Calculated properties

Formula, Symmetry, Theory, Unit-cell edge length a [Å], Lattice parameter b [Å], Unit cell dimension c [Å], β [deg], expt.
Bi2Hg3S2Cl8, C2/m, vdW-DF2, 13.547, 7.680, 9.634, 117.00, "a = 12.938, b = 7.383, c = 9.261 Å (on the paper's own axes)"